DFT results

compound & symmetry & system & functional & result & experiment \\
\hline
β-tridymite SiO$_2$ & P6$_3$/mmc, hexagonal & - & PBEsol & volume 17 Å³/atom & volume = 15.23 Å³/atom (diffraction) \\
CrAgS$_2$ & R3m, rhombohedral & +0.75% [1$\bar{1}$00] uniaxial strain & PBEsol & largest spin moment on one atom 2.835 μB; energy relative to the unstrained cell 0.251 meV/atom; uniaxial stress, positive in tension 0.683 GPa & CrAgS2 (R3m): ordered moment = 2.66 μB (for Cr, at 1.5 K, by neutron diffraction, on a powder) \\
CdHg$_2$Te$_3$ & C2, monoclinic & (001)-plane biaxial strain: +2.4%, cell clamped out of plane & HSE06@PBE & calculated band gap 1.3 eV & - \\
NiTiSi$_2$ & P4/mmm, tetragonal & uniaxial [001] strain of +2.4%, laterally clamped & rSCAN & density of states within about 0.2 eV of the Fermi level 0.471 states/eV per atom; mean Fermi velocity 4.399 10⁵ m/s & - \\